Computed values

Q: What does GLLB-SC give for CCaFKO3 [P-6m2]?
A: The calculated min. direct gap is 8.726 eV.

Task: estimate the revPBE result for a freestanding sheet of 3R-moly disulfide (2 layers).
Answer: calculated min. direct gap 1.681 eV

Task: estimate the DFT (PBEsol) result for the (110) surface of diamond cubic Si [Fd-3m] (5.8 Å film, hydrogen-capped).
Answer: calculated min. direct gap 1.404 eV
Experimentally, bulk Si (diamond, Fd-3m) has a smallest direct gap of 3.4 eV (approximate).

Q: What does DFT (PBEsol) give for the (11-20) surface of AlGaN3Sc [P3m1] (6.1 Å film)?
A: The calculated min. direct gap is 0.825 eV.

Task: estimate the r2SCAN meta-GGA result for the (11-20) surface of F6PdPt [R-3] (13.2 Å film) (remark: doubtful: the gap is so narrow that the bands may be crossed or inverted).
Answer: calculated min. direct gap 0.061 eV

Q: What does HSE06 hybrid DFT give for the (10-10) surface of F6Na2Th [P-62m] (15.6 Å film)?
A: The calculated min. direct gap is 8.619 eV.

Q: What does DFT (PBEsol) give for CdS2Zn [P3m1]?
A: The calculated min. direct gap is 1.298 eV.

Q: What does r2SCAN meta-GGA give for a freestanding sheet of 2H-tungsten(IV) telluride (2 layers)?
A: The calculated min. direct gap is 1.152 eV.

Task: estimate the HSE06@PBE result for a freestanding sheet of BeCl2 (beryllium dichloride) [P-3m1] (1 layer).
Answer: calculated min. direct gap 7.731 eV

Task: estimate the HSE06 hybrid DFT result for InTe [R3m].
Answer: calculated min. direct gap 0.815 eV
When InTe (I4/mcm) is measured, the band gap is 0.22 eV (polycrystal, optical absorption).

Task: estimate the DFT (PBE) result for the (11-20) surface of Al3InN4 [P3m1] (4.8 Å film).
Answer: calculated min. direct gap 1.181 eV

Q: What does DFT (PBEsol) give for the (100) surface of AsBIn2P2 [I-4m2] (3.8 Å film)?
A: The calculated min. direct gap is 0.257 eV.

Task: estimate the HSE06@PBE result for the (100) surface of CsPbBr3 (caesium lead bromide) [I4/mcm] (4.2 Å film).
Answer: calculated min. direct gap 2.758 eV

Task: estimate the HSE06@PBE result for a freestanding sheet of S3SeW2 [Cm] (2 layers).
Answer: calculated min. direct gap 2.152 eV

Q: What does HSE06@PBE give for a freestanding sheet of GaInSe2 [C2/m] (4 layers)?
A: The calculated min. direct gap is 1.519 eV.

Q: What does DFT (PBE) give for the (11-20) surface of AsGaInSb [R3m] (6.5 Å film) (remark: doubtful: the gap is so narrow that the bands may be crossed or inverted)?
A: The calculated min. direct gap is 0.359 eV.